We ran DFT (PBEsol) on Zr4AsSe5 [C2/m, no. 12] and found that its formation energy is -1.3 eV per atom.
When the Ir_{Rh} defect (next to 12 Rh) in TaRh7 [Fm-3m, no. 225] (on 1 of 28 sublattice sites) is calculated with DFT (PBEsol), the density of states within about 0.4 eV of the Fermi level is 1.002 states/eV per atom.
We ran r2SCAN meta-GGA on the S_{Te} defect in PdTe2 [P-3m1, no. 164] (on 1 of 36 sublattice sites) and found that its mean distance from the doped site to its 3 nearest neighbours is 2.499 Å and its change in volume per atom is -0.643 %.
We ran HSE12s+SOC on the InTeS(010) surface [Cmcm, no. 63] (13.8-Å-thick slab) and found that its theoretical band gap is 0.0 eV.
We ran TASK on a two-dimensional crystal of WSTe [Imm2, no. 44] (1-layer) and found that its ionization potential is 4.9 eV.
We ran GAM on ordered LaTe0.75S1.25 [P2, no. 3] and found that its formation energy is -1.3 eV per atom.
We ran HISS+SOC on a (010) film of CaInBr3 (about 14 Å thick, with Ag for the outermost In) and found that its electron affinity is 2.9 eV.
We ran rev-vdW-DF2 on the Al_{Nb} defect in HfNbTe4 [P-3m1, no. 164] (on 1 of 4 sublattice sites) (remark: doubtful: it includes the strain energy of another functional's geometry) and found that its substitution energy is 0.6 eV.
We ran rVV10 on the TiRhCoSn(110) surface [F-43m, no. 216] (6.5-Å-thick slab) (remark: not the ground state; doubtful: it includes the strain energy of another functional's geometry) and found that its surface energy is 1.5 J/m².
We ran r2SCAN+D3(BJ) on Ba2HfO4 [I4/mmm] and found that its formation energy is -3.5 eV per atom.
When the PtNi2Ga(100) surface [I-4m2, no. 119] (3.7-Å-thick slab) is calculated with HSE06 hybrid DFT, the work function is 4.9 eV.
We ran DD-r2SCANH on CsKAgSb [Ama2, no. 40] and found that its theoretical widest gap near the Fermi level is 2.287 eV and its theoretical gap between filled and empty levels is 2.287 eV.
We ran vdW-DF3-opt1 on the (110) surface of La2STe2 [Cmc21] (8.7 Å film) and found that its ionization potential is 5.1 eV.
We ran PET-OMat-S (machine-learned potential) on MnCo2Al3 [P4/mmm, no. 123] and found that its formation energy is -0.5 eV per atom.
We ran r2SCAN+D3(BJ) on the Ag2Ga2SSe3(100) surface [C2, no. 5] (10.9-Å-thick slab) and found that its electron affinity is 4.6 eV.
When the V_{In}^0 defect (next to 4 P) in In3Ga3P4As2 [Pmm2, no. 25] (24-atom host supercell) is calculated with r2SCAN meta-GGA (remark: doubtful: the moment doesn't fit the electron count, so bands are partly filled on this k-mesh), the net spin moment of the cell is 2.417 μB and the largest spin moment on one atom is 0.356 μB.
In the lab, WP (Pnma) shows a band gap of 0 eV (a metal, no gap). When MnP-type WP [Pnma, no. 62] is calculated with HSE06 hybrid DFT, the theoretical band gap is 0.0 eV.
When the Ni_{Pt} defect (next to 2 Ag and 10 Pt) in Pt13Ag3 [P-6m2, no. 187] (on 1 of 26 sublattice sites) is calculated with r2SCAN meta-GGA (remark: doubtful), the net spin moment of the cell is 1.766 μB.
We ran HSE06 hybrid DFT on Pd substituting for Cu (site 1 of 3) in AuCu6Sn5 [P-6m2] (1 in 18) and found that its density of states within about 0.4 eV of the Fermi level is 0.286 states/eV per atom.
We ran vdW-DF-C09 on Ir2SnPb [Amm2] and found that its density of states within about 0.4 eV of the Fermi level is 0.486 states/eV per atom.
When Nb2AuC [Cmcm] is calculated with r2SCAN meta-GGA, the density of states within about 0.4 eV of the Fermi level is 0.515 states/eV per atom.
In the lab, undoped La2Sn2O7 (cubic, Fd-3m) shows an optical gap of 3.93 eV (hydrothermal powder, 13 nm crystallites, from absorption edge, UV-vis diffuse reflectance). When the Cd_{Sn} defect in La2Sn2O7 [Fd-3m, no. 227] (on 1 of 8 sublattice sites) is calculated with PBE0, the theoretical widest gap near the Fermi level is 2.975 eV, the theoretical gap between filled and empty levels is 1.554 eV, the net spin moment of the cell is 2 μB and the largest spin moment on one atom is 0.247 μB.
When the Pb_{Sn} defect (site 2 of 3) in Ca2RhIr3Sn4 [C222, no. 21] (on 1 of 12 sublattice sites) is calculated with DFT (PBEsol), the substitution energy is 1.1 eV.
When HfNi2Te3 [C2/m] is calculated with DFT (PBEsol), the elastic Debye temperature is 213.5 K.
When the V_{Pd}^0 defect in La2PdZn [P21/m, no. 11] (32-atom host supercell) is calculated with r2SCAN+rVV10, the density of states within about 0.4 eV of the Fermi level is 0.960 states/eV per atom.
We ran DFT-LDA on Cs2LiIrBr6 [P-3m1] and found that its shear modulus (Hill average) is 9.24 GPa, its Young's modulus (Hill average) is 24.16 GPa, its elastic constant C11 is 45.60 GPa, its elastic constant C12 is 15.37 GPa and its elastic constant C13 is 8.43 GPa.
When the K2CdSbH(010) surface [P21/m, no. 11] (9.6-Å-thick slab) is calculated with HSE06 hybrid DFT, the theoretical band gap is 1.9 eV.
When the V_{O}^0 defect (next to 3 Mg and 1 Sn) in Mg3ZnSn2O8 [Imm2, no. 44] (28-site supercell, all Δμ = 0 relative to the elemental phases) is calculated with MACE-MPA-0 (machine-learned potential), the formation energy is 5.2 eV.
We ran DFT-LDA on the W_{Sc} defect (next to 3 C) in Sc8C3O [R-3m, no. 166] (on 1 of 16 sublattice sites) (remark: doubtful: it includes the strain energy of another functional's geometry) and found that its substitution energy is 0.4 eV.
When the (11-20) surface of BaGaSnH [P3m1] (11.3 Å film) is calculated with MS-B86bl, the ionization potential is 3.6 eV.
When the (11-20) surface of TiWP2 [P-3m1] (11.2 Å film) is calculated with HSE06 hybrid DFT, the work function is 4.4 eV.
We ran HSE06 hybrid DFT on the Au2Al(110) surface [Fm-3m, no. 225] (4.2-Å-thick slab) and found that its work function is 4.7 eV.